Calculated properties

(001) yttrium niobate surface [#13], 5.3 Å film by GGA-PBEsol → surface formation energy 0.94 J m⁻²
(10-10) TiReSi surface [#189], 19.7 Å film by SevenNet-0 (machine-learned potential) → surface formation energy 1.94 J m⁻²
β-MgPd3 [#221] by GGA-PBE (remark: doubtful) → average DOS within approximately ±0.4 eV of the Fermi level 0.816 states/eV per atom
HfZrN2Cl2 [#160] by SevenNet-l3i5+D3(BJ) (machine-learned potential) → volume per atom 17.1 Å³/atom
(11-20) CuZnO2 surface [#156], 8.0 Å film by PBE+U (remark: doubtful: it includes the strain energy of another functional's geometry) → surface formation energy 0.91 J m⁻²
SnPtSSe3 [#156], N_S, 1 in 4 by LDA (remark: doubtful: it includes the strain energy of another functional's geometry) → energy of substitution 1.96 eV
MgZnSi2N4 [#7], neutral V_Si (site 1 of 2), 32-atom cell, from the pure elements by PET-OMat-S+D3(BJ) (machine-learned potential) → E_f 11.66 eV
ordered Sn0.5Ge0.25Si0.25 [#156], neutral V_Sn (next to 1 Ge and 3 Si), 32-atom cell by optB88-vdW → average DOS within approximately ±0.4 eV of the Fermi level 0.261 states/eV per atom
K2Au3 [Immm], (100) surface, 4.8 Å film by PET-MAD-S 1.6 (machine-learned potential) → surface formation energy 0.42 J m⁻²
La4Y2O9 [C2/m], (001) surface, 8.8 Å film by r²SCAN → E_vac − E_VBM 5.12 eV
zinc-blende Si0.5Ge0.5 by GGA-PBEsol → Voigt–Reuss–Hill shear modulus 57.17 GPa, E_Hill 138.8 GPa, single-crystal elastic constant C11 137.8 GPa, single-crystal elastic constant C12 52.43 GPa, single-crystal elastic constant C44 69.50 GPa, VRH Poisson's ratio 0.214
TiSnS3Se [P3m1], V substituting for Ti, 1 in 4 by GGA-PBE (remark: doubtful: the moment doesn't fit the electron count, so bands are partly filled on this k-mesh) → net spin magnetization integrated over the cell 1.25 Bohr magnetons, maximum site-projected spin moment 1.478 Bohr magnetons
GeSc2Se2Te2 [#44] by r²SCAN → calculated minimum direct band gap 0.677 eV
zinc-blende InSb [F-43m] by B3LYP → calculated E_gap 0.93 eV [observed: band gap 0.18 eV (cubic, 300 K)]
CoAl6 [#139], Cu_Co, 1 in 5 by GGA-PBEsol → average DOS within approximately ±0.4 eV of the Fermi level 0.426 states/eV per atom
ordered In0.2Ga0.8As [#82] by GFN1-xTB (tight binding) → volume per atom 24.2 Å³/atom
Ge5Si9 [#160] by PET-OMat-S (machine-learned potential) → single-crystal elastic constant C44 49.81 GPa, VRH Poisson's ratio 0.202, empirical Vickers hardness estimate 8.393 GPa
(110) silver gallium telluride surface [#122], 8.9 Å film by GGA-PBEsol → electron affinity χ 3.95 eV
Ga2NAs [#156], Se_As (site 1 of 2), 1 in 8 by GGA-PBE (remark: doubtful) → relative change in volume per atom 1.192 %
ordered Ta0.5Nb0.5N [#174] by revTPSS → average DOS within approximately ±0.4 eV of the Fermi level 0.133 states/eV per atom
GeSi2N4 [P21/m] by PBE0@PBE → calculated minimum direct band gap 5.899 eV
(0001) ilmenite-type magnesium metasilicate surface, 9.1 Å film by PBE0@PBE → E_vac − E_VBM 6.91 eV
Cu3Sn [#194], neutral H_i, 24-atom cell, Cu-rich by LDA (remark: doubtful: it includes the strain energy of another functional's geometry) → E_f 0.42 eV
C11b molybdenum disilicide by GGA-PBEsol → ΔEf -0.60 eV/atom [observed: formation enthalpy -132 kJ/mol (298 K, Knudsen effusion)]
YCo2Au2As2 [Pm] by GGA-PBEsol → mean separation ⟨d⟩ between yttrium and its 14 closest neighbors 3.079 Å
(010) monoclinic gallium sesquisulfide surface, 6.4 Å film by GGA-PBEsol → surface formation energy 0.43 J m⁻²
InSb2Se4Br, 2D form by r²SCAN → E_vac − E_VBM 5.80 eV
(010) ordered Ge0.5Si0.5O2 surface [#9], 13.3 Å film by GGA-PBEsol → E_vac − E_VBM 7.50 eV
hexagonal nickel(II) selenide [#194] by r²SCAN+rVV10 → average DOS within approximately ±0.2 eV of the Fermi level 0.637 states/eV per atom, average vF 4.096 10⁵ m/s
Ti5Sn3 [#193], neutral V_Ti (15-fold site), 32-atom cell by GGA-PBEsol → average DOS within approximately ±0.4 eV of the Fermi level 0.922 states/eV per atom
In2Ga2N3As [#8] by GGA-PBEsol → average DOS within approximately ±0.4 eV of the Fermi level 0.124 states/eV per atom, mixing enthalpy with respect to Cm In4N3As and Cm Ga4N3As 91.53 meV/atom
Ga7As4Sb3 [#146] by GGA-PBE → cell parameter a 11.13 Å, c lattice constant 10.31 Å, calculated density 5.197 g/cm³, average nearest-neighbor distance ⟨dNN⟩ 2.536 Å, mean separation ⟨d⟩ between arsenic and its 4 closest neighbors 2.512 Å